Calculated properties

compound & symmetry & measured & functional & calculated bandgap [eV] \\
\hline
Ga$_{2}$PAs & Pmc2$_{1}$, no. 26 & Ga2PAs (alloy, F-43m): band gap = 2.0 eV (300 K) & B3LYP & 2.17 \\